Li3Al2 (R-3m) (on the lattice of Li3In2) was studied in RPBE, where its N(E) within ~0.2 eV of EF equals 0.238 states/eV per atom.
scandium(II) hydride (ScH₂) (Fm3̄m) (on the lattice of TiH2) was studied in PW91, where its N(E) within ~0.2 eV of EF equals 0.195 states/eV per atom and its ⟨vF⟩ equals 6.330 10⁵ m/s.
Within r²SCAN, rock-salt SnAs (Fm-3m) is found to have a N(E) within ~0.2 eV of EF of 0.304 states/eV per atom, a ⟨vF⟩ of 15.26 10⁵ m/s, a direction-averaged Drude plasma frequency of 8.802 eV and a ⟨ρλ⟩ (orientational average) of 9.626 10⁻¹⁶ Ω m².
ordered Zr₀.₂₅Ti₀.₇₅N (Cmmm) was studied in GGA-PBEsol, where its N(E) within ~0.2 eV of EF equals 0.420 states/eV per atom.
rock-salt TiC (Fm-3m) was studied in rev-vdW-DF2, where its N(E) within ~0.2 eV of EF equals 0.150 states/eV per atom, its ⟨vF⟩ equals 5.629 10⁵ m/s, its direction-averaged Drude plasma frequency equals 3.528 eV and its ⟨ρλ⟩ (orientational average) equals 23.97 10⁻¹⁶ Ω m².
Within GGA-PBEsol, NbRu₃Al₂ (P3̄m1) is found to have a N(E) within ~0.2 eV of EF of 0.450 states/eV per atom, a Hill-averaged shear modulus GH of 115.3 GPa, a VRH Young's modulus of 297.9 GPa, an elastic stiffness coefficient c11 of 399.6 GPa, an elastic stiffness coefficient c12 of 154.8 GPa and an elastic stiffness coefficient c13 of 163.2 GPa.
Within GGA-PBE, NiAl (P-6m2) is found to have a N(E) within ~0.2 eV of EF of 0.393 states/eV per atom, a ⟨vF⟩ of 6.146 10⁵ m/s, a direction-averaged Drude plasma frequency of 6.081 eV, an in-plane Drude plasma frequency of 4.782 eV, a free-carrier plasma energy in the c direction of 8.075 eV and a ⟨ρλ⟩ (orientational average) of 10.22 10⁻¹⁶ Ω m².
θ-tantalum(III) nitride was studied in SCAN, where its N(E) within ~0.2 eV of EF equals 0.030 states/eV per atom.
face-centered cubic iridium (+3% biaxial strain in the (001) plane, other dimensions held) was studied in LDA, where its N(E) within ~0.2 eV of EF equals 0.997 states/eV per atom, its ⟨vF⟩ equals 7.366 10⁵ m/s, its direction-averaged Drude plasma frequency equals 10.23 eV, its in-plane Drude plasma frequency equals 10.29 eV, its free-carrier plasma energy in the c direction equals 10.11 eV and its ⟨ρλ⟩ (orientational average) equals 3.770 10⁻¹⁶ Ω m². In experiments on Ir (Fm-3m), the product of resistivity and mean free path is 3.8 10⁻¹⁶ Ω m² (film, 295 K, by Fuchs' model, Fuchs-Sondheimer fit of resistivity against thickness).
Within r²SCAN, Nb2AlC MAX phase (P63/mmc) (-4.5% biaxial strain in the (10-10) plane, other dimensions held) is found to have a N(E) within ~0.2 eV of EF of 0.323 states/eV per atom, an energy relative to the unstrained structure of 91.86 meV atom⁻¹ and an average in-plane stress (tensile positive) of -24.93 GPa.
Within GGA-PBEsol, Heusler NbRu₂Al (at 9 GPa) is found to have a N(E) within ~0.2 eV of EF of 0.089 states/eV per atom, a Hill-averaged shear modulus GH of 138.2 GPa, a VRH Young's modulus of 357.8 GPa, an elastic stiffness coefficient c11 of 484.4 GPa, an elastic stiffness coefficient c12 of 192.0 GPa and an elastic stiffness coefficient c44 of 133.2 GPa.
Within GGA-PBEsol, B2 ruthenium monosilicide (remark: doubtful) is found to have a N(E) within ~0.2 eV of EF of 0.127 states/eV per atom.
rock-salt lutetium monosulfide (Fm3̄m) was studied in revPBE, where its N(E) within ~0.2 eV of EF equals 0.399 states/eV per atom and its ⟨vF⟩ equals 9.728 10⁵ m/s.
AlNbCN (P3m1) was studied in vdW-DF-C09, where its N(E) within ~0.2 eV of EF equals 0.634 states/eV per atom and its ⟨vF⟩ equals 2.338 10⁵ m/s.
cubic tantalum(IV) carbide (at 2.5 GPa) was studied in GGA-PBEsol, where its N(E) within ~0.2 eV of EF equals 0.308 states/eV per atom, its ⟨vF⟩ equals 9.712 10⁵ m/s, its Hill-averaged shear modulus GH equals 235.3 GPa, its VRH Young's modulus equals 578.8 GPa, its elastic stiffness coefficient c11 equals 804.9 GPa and its elastic stiffness coefficient c12 equals 133.6 GPa. Experimentally, TaC (B1, Fm-3m) at ambient pressure has a shear modulus of 220 GPa (300 K), a C11 of 550 GPa (single crystal, neutron data) and a C12 of 150 GPa (single crystal, neutron data). Experimentally, TaC (Fm-3m) at ambient pressure has a Young's modulus of 560 GPa.
Within r²SCAN, AuCu3-type ScGa₃ (-1.5% biaxial strain in the (111) plane) is found to have a N(E) within ~0.2 eV of EF of 0.406 states/eV per atom, a direction-averaged Drude plasma frequency of 7.009 eV, an in-plane Drude plasma frequency of 6.892 eV, a free-carrier plasma energy in the c direction of 7.238 eV, a ⟨ρλ⟩ (orientational average) of 9.391 10⁻¹⁶ Ω m² and a resistivity–mean free path product in the basal plane of 9.789 10⁻¹⁶ Ω m².
CaF2-type PtGa₂ was studied in GGA-PBEsol, where its N(E) within ~0.2 eV of EF equals 0.381 states/eV per atom, its ⟨vF⟩ equals 10.59 10⁵ m/s, its direction-averaged Drude plasma frequency equals 8.250 eV and its ⟨ρλ⟩ (orientational average) equals 8.098 10⁻¹⁶ Ω m².
Within GGA-PBEsol, LaNi₂Si₂ (I4/mmm) is found to have a N(E) within ~0.2 eV of EF of 0.753 states/eV per atom, a Hill-averaged shear modulus GH of 62.84 GPa, a VRH Young's modulus of 162.7 GPa, an elastic stiffness coefficient c11 of 228.9 GPa, an elastic stiffness coefficient c12 of 78.86 GPa and an elastic stiffness coefficient c13 of 98.11 GPa.
Within GGA-PBEsol, YB6 (Pm-3m) (+1.5% biaxial strain in the (001) plane) is found to have a N(E) within ~0.2 eV of EF of 0.125 states/eV per atom, an energy relative to the unstrained structure of 6.493 meV atom⁻¹ and an average in-plane stress (tensile positive) of 6.961 GPa.
rock-salt scandium monophosphide (Fm3̄m) was studied in rev-vdW-DF2, where its N(E) within ~0.2 eV of EF equals 0.125 states/eV per atom.
Within GGA-PBE, metallic silver (Ag) (Fm3̄m) (remark: doubtful) is found to have a N(E) within ~0.2 eV of EF of 0.263 states/eV per atom.
InTiAlP₃ (P3m1) was studied in RPBE, where its N(E) within ~0.2 eV of EF equals 0.418 states/eV per atom, its spin polarization around the Fermi energy equals 71.19 % and its highest spin magnetic moment among all atomic sites equals 0.606 μB.
rutile osmium(IV) oxide (+3% biaxial strain in the (001) plane, other dimensions held) was studied in GGA-PBE, where its N(E) within ~0.2 eV of EF equals 0.549 states/eV per atom.
Within LDA, W2BSi (P-6m2) is found to have a N(E) within ~0.2 eV of EF of 0.594 states/eV per atom and a ⟨vF⟩ of 3.839 10⁵ m/s.